Simulation summary

Compound & Space group & System & measured & Functional & Remark & Result \\
\hline
V6MoFe & Cmmm, orthorhombic & - & - & MACE-MPA-0 (machine-learned potential) & - & frequency of the lowest Γ-point optical mode (negative values denote imaginary frequencies) 172.6 cm^-1 \\
ordered MgS0.25Te0.75 & P3m1, trigonal & - & - & r2SCAN meta-GGA & - & frequency of the lowest Γ-point optical mode (negative values denote imaginary frequencies) 32.99 cm^-1 \\
CoCu5 & P2/m, monoclinic & - & - & SevenNet-l3i5 (machine-learned potential) & - & frequency of the lowest Γ-point optical mode (negative values denote imaginary frequencies) 92.91 cm^-1 \\
Hg2Cd2STe3 & Pmmm, orthorhombic & - & - & MACE-MPA-0 (machine-learned potential) & - & frequency of the lowest Γ-point optical mode (negative values denote imaginary frequencies) -44.28 cm^-1 \\
rorisite (CaFCl) & P4/nmm, tetragonal & biaxially strained by +2.4% in the (001) plane, cell otherwise fixed & - & HSE06 hybrid DFT & - & frequency of the lowest Γ-point optical mode (negative values denote imaginary frequencies) 105.8 cm^-1 \\
Pd2PtNi9 & P4/mmm, tetragonal & - & - & EAM (force field) & - & frequency of the lowest Γ-point optical mode (negative values denote imaginary frequencies) 81.12 cm^-1 \\
RuCu3Al6 & P3m1 & - & - & GGA-PBEsol & - & frequency of the lowest Γ-point optical mode (negative values denote imaginary frequencies) 88.63 cm^-1 \\
HgCd4Se5 & I-4 & - & - & GGA-PBEsol & - & frequency of the lowest Γ-point optical mode (negative values denote imaginary frequencies) 34.70 cm^-1 \\
C10H9IN2O & P-1, triclinic & - & - & rVV10 & - & frequency of the lowest Γ-point optical mode (negative values denote imaginary frequencies) 31.24 cm^-1 \\
TaSi5C6 & P-4m2 & - & - & GGA-PBEsol & - & frequency of the lowest Γ-point optical mode (negative values denote imaginary frequencies) 103.2 cm^-1 \\
Sc2SbPO6 & R3m & - & - & GGA-PBEsol & - & frequency of the lowest Γ-point optical mode (negative values denote imaginary frequencies) 78.75 cm^-1; direction-averaged optical dielectric constant 4.289; long-wavelength refractive index n_∞ averaged over polarisation directions 2.071; optical birefringence (extraordinary minus ordinary) -0.119 \\
V6WSi & Pm-3, cubic & - & - & HSEsol & - & frequency of the lowest Γ-point optical mode (negative values denote imaginary frequencies) 124.0 cm^-1 \\
W4Ag & I4/m, tetragonal & - & - & SevenNet-l3i5 (machine-learned potential) & - & frequency of the lowest Γ-point optical mode (negative values denote imaginary frequencies) 112.2 cm^-1 \\
CdZn2HgTe4 & I-4 & - & - & PET-MAD-S 1.6 (machine-learned potential) & - & frequency of the lowest Γ-point optical mode (negative values denote imaginary frequencies) 36.65 cm^-1 \\
alpha-magnesium pyrovanadate & P2_1/c, monoclinic & under uniaxial strain of -2% in the [010] direction & - & HSE06 hybrid DFT & - & frequency of the lowest Γ-point optical mode (negative values denote imaginary frequencies) 119.5 cm^-1 \\
ordered Hf0.5Zr0.5 & P-6m2, hexagonal & ε_biax = +1% in the (0001) plane & - & r2SCAN meta-GGA & - & frequency of the lowest Γ-point optical mode (negative values denote imaginary frequencies) 95.14 cm^-1 \\
B5PN2Sb2 & I-4m2 & - & - & PET-OMAD-S (machine-learned potential) & - & frequency of the lowest Γ-point optical mode (negative values denote imaginary frequencies) 70.37 cm^-1 \\
VRu2MoN4 & P-3m1, trigonal & - & - & SevenNet-0 (machine-learned potential) & - & frequency of the lowest Γ-point optical mode (negative values denote imaginary frequencies) -67.68 cm^-1 \\
C8H6Se2 & P2_1/c, monoclinic & - & - & r2SCAN+D3(BJ) & - & frequency of the lowest Γ-point optical mode (negative values denote imaginary frequencies) 33.92 cm^-1 \\
Ag3AsO3 & R3c, rhombohedral & - & - & MACE-MPA-0 (machine-learned potential) & - & frequency of the lowest Γ-point optical mode (negative values denote imaginary frequencies) 31.49 cm^-1 \\
In2Ga2SnO8 & C2/m, monoclinic & - & - & MACE-MPA-0 (machine-learned potential) & doubtful: it relaxed to a cell whose proportions differ from the given one's by over 8% & frequency of the lowest Γ-point optical mode (negative values denote imaginary frequencies) 59.85 cm^-1 \\
Ni4BPb & P4/mmm & - & - & HSE06 hybrid DFT & - & frequency of the lowest Γ-point optical mode (negative values denote imaginary frequencies) 62.23 cm^-1 \\
BaLiBi & P6_3/mmc, hexagonal & - & - & r2SCAN meta-GGA & - & frequency of the lowest Γ-point optical mode (negative values denote imaginary frequencies) 55.27 cm^-1 \\
Sc4Li4Te7Se & R3m & - & - & PET-OMAD-S (machine-learned potential) & - & frequency of the lowest Γ-point optical mode (negative values denote imaginary frequencies) 56.16 cm^-1 \\
lead metaantimonate & P-31m, trigonal & - & refractive index = 1.92 (at 589 nm, along c, immersion in Cargille liquids) & GGA-PBEsol & - & frequency of the lowest Γ-point optical mode (negative values denote imaginary frequencies) 76.00 cm^-1; direction-averaged optical dielectric constant 4.515; long-wavelength refractive index n_∞ averaged over polarisation directions 2.125 \\
PdAu2In4 & R-3m, rhombohedral & - & - & GGA-PBEsol & - & frequency of the lowest Γ-point optical mode (negative values denote imaginary frequencies) 51.96 cm^-1 \\
Pt2ZnSi2 & C2/m & - & - & HISS & - & frequency of the lowest Γ-point optical mode (negative values denote imaginary frequencies) 63.34 cm^-1 \\
HfSn2S4Se2 & Cm, monoclinic & - & - & PET-MAD-S 1.6+D3(BJ) (machine-learned potential) & - & frequency of the lowest Γ-point optical mode (negative values denote imaginary frequencies) 42.50 cm^-1 \\
BaPt2Si & P6_3/mmc, hexagonal & - & - & GGA-PBEsol & - & frequency of the lowest Γ-point optical mode (negative values denote imaginary frequencies) 29.48 cm^-1 \\
Sr2Sc2O5 & C2/m, monoclinic & - & - & MACE-MPA-0 (machine-learned potential) & - & frequency of the lowest Γ-point optical mode (negative values denote imaginary frequencies) 103.3 cm^-1 \\
CaAuZn3 & I4mm, tetragonal & - & - & HSE06 hybrid DFT & - & frequency of the lowest Γ-point optical mode (negative values denote imaginary frequencies) 72.22 cm^-1 \\
In2Ga4SeS5 & Cm, monoclinic & - & - & SevenNet-l3i5+D3(BJ) (machine-learned potential) & - & frequency of the lowest Γ-point optical mode (negative values denote imaginary frequencies) 43.90 cm^-1 \\